Q: What does MACE-MPA-0 (machine-learned potential) give for tetrataenite (FeNi) (+1.5% uniaxial strain along [100]) (remark: without LO-TO splitting)?
A: The highest zone-center phonon frequency is 247 cm⁻¹.

Q: What does r2SCAN give for GaCoMn2 [#99] (remark: without LO-TO splitting)?
A: The highest zone-center phonon frequency is 282 cm⁻¹.

Task: estimate the r2SCAN result for MoMn3 [#71] (remark: doubtful; without LO-TO splitting).
Answer: highest zone-center phonon frequency 257 cm⁻¹

Experiment gives ZrC (Fm-3m) a zone-centre TO phonon of 13 THz (zone-centre optical mode, TO and LO not distinguished).
Q: What does PET-OMAD-S (machine-learned potential) give for rock-salt zirconium carbide [#225] (remark: without LO-TO splitting)?
A: The highest zone-center phonon frequency is 399 cm⁻¹.

Q: What does PBEsol+D4 give for KIBr2 [#166] (remark: without LO-TO splitting)?
A: The highest zone-center phonon frequency is 171 cm⁻¹.

Q: What does HSE06 give for AlCu4Ti [#65] (remark: without LO-TO splitting)?
A: The highest zone-center phonon frequency is 306 cm⁻¹.

Task: estimate the rVV10 result for CrBr2Cl [P1] (remark: without LO-TO splitting).
Answer: highest zone-center phonon frequency 316 cm⁻¹

Task: estimate the PBEsol result for CuKTe [#63] (remark: without LO-TO splitting).
Answer: highest zone-center phonon frequency 287 cm⁻¹

Q: What does PBEsol give for B4NAs3 [#25] (remark: without LO-TO splitting)?
A: The highest zone-center phonon frequency is 881 cm⁻¹.

Q: What does PBEsol give for ZnSc2La [#123] (remark: without LO-TO splitting)?
A: The highest zone-center phonon frequency is 185 cm⁻¹.

Task: estimate the HSE06 result for TaLaC2 [#166] (remark: without LO-TO splitting).
Answer: highest zone-center phonon frequency 644 cm⁻¹

Q: What does HSE06 give for epsilon-Ag3Sn [Pmmn] (remark: without LO-TO splitting)?
A: The highest zone-center phonon frequency is 151 cm⁻¹.

Task: estimate the PBEsol result for AuBa2P [#166] (remark: without LO-TO splitting).
Answer: highest zone-center phonon frequency 192 cm⁻¹

Q: What does r2SCAN give for Hf2Ti [#65] (remark: without LO-TO splitting)?
A: The highest zone-center phonon frequency is 184 cm⁻¹.

Task: estimate the r2SCAN result for AlScCO [#186] (+1.6% uniaxial strain along [1-100]) (remark: without LO-TO splitting).
Answer: highest zone-center phonon frequency 828 cm⁻¹

Q: What does r2SCAN give for In4Al3N2Sb5 [R3m] (remark: without LO-TO splitting)?
A: The highest zone-center phonon frequency is 689 cm⁻¹.

Task: estimate the r2SCAN result for ZrPt5 [Cmmm] (remark: without LO-TO splitting).
Answer: highest zone-center phonon frequency 203 cm⁻¹

Q: What does MACE-MPA-0 (machine-learned potential) give for KB3S5 [#1] (-2.4% uniaxial strain along [010]) (remark: without LO-TO splitting)?
A: The highest zone-center phonon frequency is 864 cm⁻¹.

Task: estimate the PBE0 result for CsGeSbI6 [#149] (at 1 GPa) (remark: without LO-TO splitting).
Answer: highest zone-center phonon frequency 168 cm⁻¹

Task: estimate the MACE-MPA-0 (machine-learned potential) result for Cr2TaN [#65] (remark: without LO-TO splitting).
Answer: highest zone-center phonon frequency 481 cm⁻¹

Task: estimate the PBEsol result for ordered InP0.8Sb0.2 [#119] (-3% biaxial strain in the (001) plane, other dimensions held) (remark: without LO-TO splitting).
Answer: highest zone-center phonon frequency 341 cm⁻¹

Q: What does PET-MAD-S 1.6 (machine-learned potential) give for AuSrSb [#187] (remark: without LO-TO splitting)?
A: The highest zone-center phonon frequency is 152 cm⁻¹.

Q: What does r2SCAN give for Ba2LiAuAs2 [P-6m2] (remark: without LO-TO splitting)?
A: The highest zone-center phonon frequency is 340 cm⁻¹.

Q: What does r2SCAN give for GaCdSbTe [#160] (remark: without LO-TO splitting)?
A: The highest zone-center phonon frequency is 206 cm⁻¹.

Task: estimate the PBEsol result for AlGa3In3P7 [#160] (remark: without LO-TO splitting).
Answer: highest zone-center phonon frequency 440 cm⁻¹

Task: estimate the r2SCAN result for Al2Fe7 [#164] (+3.6% biaxial strain in the (0001) plane) (remark: without LO-TO splitting).
Answer: highest zone-center phonon frequency 340 cm⁻¹

Experiment gives unstrained SrFeO3 (cubic perovskite, Pm-3m) a highest zone-centre phonon of 559 cm⁻¹ (300 K, far-infrared ellipsometry).
Q: What does PBEsol give for cubic perovskite strontium ferrate(IV) (-3% biaxial strain in the (110) plane) (remark: without LO-TO splitting)?
A: The highest zone-center phonon frequency is 642 cm⁻¹.

Task: estimate the PET-OMat-S (machine-learned potential) result for TiTaMoIr [F-43m] (remark: without LO-TO splitting).
Answer: highest zone-center phonon frequency 242 cm⁻¹

Task: estimate the SevenNet-l3i5 (machine-learned potential) result for ZrZnAg2Te4 [#82] (remark: without LO-TO splitting).
Answer: highest zone-center phonon frequency 203 cm⁻¹

Task: estimate the PET-OMat-S (machine-learned potential) result for Cu2Ta [#139] (remark: without LO-TO splitting).
Answer: highest zone-center phonon frequency 209 cm⁻¹

Task: estimate the r2SCAN result for CuBa4NaC2O10 [#121] (remark: without LO-TO splitting).
Answer: highest zone-center phonon frequency 1449 cm⁻¹

Task: estimate the PBEsol result for Pt5Sr [#191] (+2.4% biaxial strain in the (10-10) plane) (remark: without LO-TO splitting).
Answer: highest zone-center phonon frequency 212 cm⁻¹